{"compound": "PbCuTe2", "space_group": "P4/mmm", "method": "PET-OMat-S (machine-learned potential)", "volume [Å³/atom]": 28.7}
{"compound": "Zn2As2O7", "space_group": "C2/m", "method": "HSE03", "theoretical smallest direct gap [eV]": 3.731}
{"compound": "CaRuO2Se", "space_group": "P4/mmm", "system": "at 15 GPa", "method": "DFT-PBE", "lattice constant a [Å]": 3.825, "lattice constant c [Å]": 4.949, "density [g/cm³]": 5.781, "mean distance to the nearest neighbour [Å]": 2.183, "shortest distance from Se to its first shell of neighbours [Å]": 2.474, "longest distance from Se to its first shell of neighbours [Å]": 2.705}
{"compound": "body-centered cubic niobium", "method": "optB86b-vdW", "volume [Å³/atom]": 18.0, "experiment": "volume 17.98 Å³/atom (diffraction)"}
{"compound": "Cu2H2OS", "space_group": "Pm", "system": "-0.8% biaxial strain in the (001) plane", "method": "HSEsol", "theoretical band gap [eV]": 1.33}
{"compound": "Sn", "space_group": "Fm-3m", "method": "SevenNet-0 (machine-learned potential)", "shear modulus (Hill average) [GPa]": 3.89, "Young's modulus (Hill average) [GPa]": 11.37, "energy relative to the I4/mmm structure [meV/atom]": -11.74, "Poisson's ratio (Hill average)": 0.461, "longitudinal speed of sound in a polycrystal [km/s]": 2.752, "transverse speed of sound in a polycrystal [km/s]": 0.743, "experiment": "Sn (I41/amd): Young's modulus 45 GPa (approximate), Poisson's ratio 0.33 (293 K, annealed), longitudinal speed of sound 3380 m/s, or 3.38 km/s (293 K), transverse speed of sound 1.67 km/s (298 K); Sn (β, I41/amd): shear modulus 18.4 GPa (293 K)"}
{"compound": "alpha-tin monoxide", "space_group": "P4/nmm", "method": "PBE+D3(BJ)", "density of states within about 0.2 eV of the Fermi level [states/eV per atom]": 0.036, "shear modulus (Hill average) [GPa]": 26.35, "Young's modulus (Hill average) [GPa]": 65.45, "elastic constant C11 [GPa]": 93.85, "elastic constant C12 [GPa]": 82.65, "elastic constant C13 [GPa]": 14.49}
{"compound": "Ti3Mo3Co7", "space_group": "R3m", "system": "-1.5% biaxial strain in the (11-20) plane", "method": "PET-OMAD-S (machine-learned potential)", "volume [Å³/atom]": 12.0}